Simulation summary

Formula  Space group  Case  Functional  Remark  Volume [Å³/atom]  expt.
TiMoCu  P4/nmm  -  EAM (force field)  -  15.2  -
rock salt BaO  -  -  PBEsol+D3(BJ)  -  20.2  -
Sc-Ru-Pt compound Sc2Ru3Pt  R-3m, No. 166  -  HSE06 hybrid DFT  -  16.3  -
Mn-Rh compound MnRh  Pm-3m, No. 221  -  optPBE-vdW  -  14.0  volume 14.10 Å³/atom (diffraction)
Au-Pd-In compound Au2Pd3In  P-6m2, No. 187  -  SevenNet-l3i5 (machine-learned potential)  -  17.7  -
Ru  -  -  r2SCAN-L  -  13.8  volume 13.57 Å³/atom (diffraction)
La2GaAl2Sn  Amm2  -  MACE-MPA-0 (machine-learned potential)  -  25.7  -
Pd-Au-Sn compound PdAu2Sn4  R-3m, No. 166  -  r2SCAN meta-GGA  -  23.0  -
hafnium zirconium sulfide Hf2ZrS6  Cm, No. 8  +1% axial strain in the [100] direction  HSE06 hybrid DFT  -  22.9  -
Hf2VCN2  Imm2  -  r2SCAN meta-GGA  not the ground state; doubtful  11.0  -
Ba2TlSbO6  I4/m, No. 87  -  r2SCAN meta-GGA  -  14.9  -
Ba-Sr-Ca-Sn compound BaSr3Ca4Sn4  Pm, No. 6  -  DFT (PBEsol)  -  34.5  -
Ag2AlBO4  I-4, No. 82  -  HSE06 hybrid DFT  -  10.9  -
ZrTi2InC  P4/mmm  -  PET-OMat-S (machine-learned potential)  -  16.6  -
CaSiO2S  P4mm, No. 99  -  DFT (PBEsol)  -  13.2  -
magnesium cadmium mercury selenide MgCd3Hg2Se6  P3m1, No. 156  -  r2SCAN meta-GGA  -  28.7  -